Computed values

Task: estimate the r2SCAN+D3(BJ) result for a (001) slab of NbWMo$_2$C$_2$ (space group P2$_1$, no. 4) (6.1 Å thick).
Answer: electronic density of states near the Fermi level (within about 0.2 eV) 0.694 states/eV per atom

Q: What does r²SCAN give for a (11$\bar{2}$0) slab of FeCo$_4$Ni (space group P3m1, no. 156) (4.9 Å thick)?
A: The maximum atom-resolved spin moment is 3.217 μ_B.

Q: What does MACE-MPA-0 (machine-learned potential) give for Ga4NP2Sb (space group P3m1)?
A: The heat of formation is -0.1 eV/atom.

Q: What does GGA-PBEsol give for dibarium silicide (Ba$_2$Si) (space group Pnma, no. 62)?
A: The heat of formation is -0.4 eV/atom.
As measured, Ba2Si (Pnma) has a formation enthalpy of -107 kJ/mol (powder, Knudsen effusion vapour pressures).